BaSrMg4P4 in P-3m1 was studied in GGA-PBE, where its lowest optical phonon frequency at Γ (imaginary shown as negative) equals 64.51 cm⁻¹.
Li2GeMoSe6 in R-3, #148 was studied in r²SCAN, where its formation energy per atom equals -0.44 eV atom⁻¹.
LuYAu2Bi4 in P4mm, #99 was studied in r²SCAN, where its calculated band-gap energy equals 0.00 eV.
As measured, NbN (P-6m2) has a = 2.94, c = 2.79 Å (diffraction). As measured, NbN (δ, cubic, Fm-3m) has a density of 8.3 g/cm³. Within GGA-PBEsol, WC-type NbN in P-6m2 is found to have a density ρ of 8.380 g/cm^3, a ⟨dNN⟩ of 2.212 angstrom, a unit-cell edge length a of 2.929 angstrom, a unit-cell edge length c of 2.851 angstrom and an average Nb-site bond length (6 nearest neighbors) of 2.212 angstrom.